Calculated properties

Within SevenNet-0+D3(BJ) (machine-learned potential), alpha-quartz SiO2 in P3221 is found to have a cell volume per atom of 12.6 A^3/atom. As measured, it has a volume of 12.55 Å³/atom (diffraction).
A Mg_In center in InGaTe2 in R-3m, #166 (1 in 7) was studied in r2SCAN, where its unit cell dimension a equals 4.295 Å, its unit cell dimension c equals 20.75 Å, its average bond length at the dopant site (6 nearest neighbors) equals 2.984 Å and its relative variation of the volume per atom equals -0.789 %.
Within PBEsol, the (11-20) surface plane of rhombohedral BiAlO3 (5.4 Å film) is found to have an E_vac − E_VBM of 4.44 eV.
A sheet of Bi2Te3 in R-3m (2 layers) was studied in HSE06@PBE, where its computed bandgap equals 0.83 eV. In the lab, Bi2Te3 (rhombohedral tetradymite, R-3m) shows a band gap of 0.14 eV (film, 10 layers, 300 K, ARPES).
A S_Cl center in K2PdCl6 (potassium hexachloropalladate(IV)) in Fm-3m, #225 (16.7% S) was studied in PBE, where its average distance from the dopant site to its nearest neighbor equals 2.297 Å and its relative variation of the volume per atom equals -1.261 %.
Within rev-vdW-DF2, Bi2S3 (bismuth sulfide) in R-3m, #166 is found to have a computed bandgap of 0.51 eV. In experiments on Bi2S3 (phase not stated), the band gap is 1.3 eV (direct, approximate).
PbMg2S3O12 in P6_3/m, #176 was studied in PBE, where its cell volume per atom equals 13.7 A^3/atom.
ZrTiO4 (zirconium titanate) in Pmma, #51 was studied in PBEsol, where its unit cell dimension a equals 3.893 Å, its b equals 3.879 Å and its unit cell dimension c equals 10.15 Å.
Mg2GeHfO6 in R3, #146 was studied in r2SCAN, where its computed maximum gap around the Fermi energy equals 4.800 eV and its computed ε(lowest unoccupied) − ε(highest occupied) equals 4.800 eV.
A Sn_Si^{0} center (site 1 of 2) in SnGeSi2O8 in Cmm2, #35 (24-atom cell, from the pure elements) was studied in PBE (remark: doubtful: it includes the strain energy of another functional's geometry), where its formation energy E_f equals 5.16 eV.
The (100) surface plane of MgZn2Te3 in Imm2, #44 (4.4 Å film) was studied in PBEsol, where its specific surface energy equals 0.28 J m⁻².
Within PBE, TaNbRe2Si8 in P-1, #2 is found to have a heat of formation of -0.41 eV atom⁻¹.
GeZrO4 in P4/nbm was studied in PBE (remark: doubtful), where its directionally averaged hole effective mass (harmonic mean) equals 2.202 mₑ.
An Ag_Fe center in bcc iron in Im-3m, #229 (1 in 32) was studied in LDA (remark: doubtful), where its total spin magnetic moment of the cell equals 67.72 μ_B.
Within rSCAN, a 2D form of WMoTe2S2 (remark: doubtful: it includes the strain energy of another functional's geometry) is found to have a mixing energy relative to isostructural WMoTe4 and WMoS4 sheets of -73.81 meV per atom.
The (11-20) surface of alpha-GeTe in R3m (4.2 Å film) was studied in SCAN, where its EA equals 4.12 eV. Experimentally, GeTe (R3m) has an electron affinity of 4.2 eV (2e+20 carriers per cm³, from Al-Al2O3-GeTe junction, tunnelling).
The (100) surface plane of Pb4SnSe5 in I4/mmm, #139 (4.4 Å film) was studied in PBE, where its E_vac − E_VBM equals 4.70 eV.
Within PBE, GaAlNP in R3m is found to have a cell volume per atom of 15.7 A^3/atom.
Pb2SSe in R-3m was studied in PBEsol, where its cell volume per atom equals 27.0 A^3/atom.
The (110) surface of zinc-blende GaP in F-43m (9.6 Å film) was studied in LDA, where its E_vac − E_VBM equals 5.51 eV. In experiments on the (110) surface of GaP (F-43m), the ionisation energy is 5.95 eV ((110) face).
Within rVV10, a 2D form of PbO (lead(II) oxide) in P4/nmm, #129 (2 layers) is found to have a computed bandgap of 1.90 eV. In the lab, bulk PbO (litharge (α, tetragonal), P4/nmm) shows a band gap of 1.9 eV.
The (100) surface plane of MgAl2 in Cmcm, #63 (8.3 Å film) was studied in PET-MAD-S 1.6 (machine-learned potential), where its specific surface energy equals 0.93 J m⁻².
Within PBE0@PBE, the (100) surface of HfO2 in P42/nmc (3.6 Å film) is found to have an EA of 1.31 eV. Experimentally, HfO2 (phase not stated) has an electron affinity of 2.7 eV.
The (100) surface plane of InGa2Sb3 in Imm2, #44 (6.6 Å film) was studied in PBEsol, where its EA equals 4.58 eV.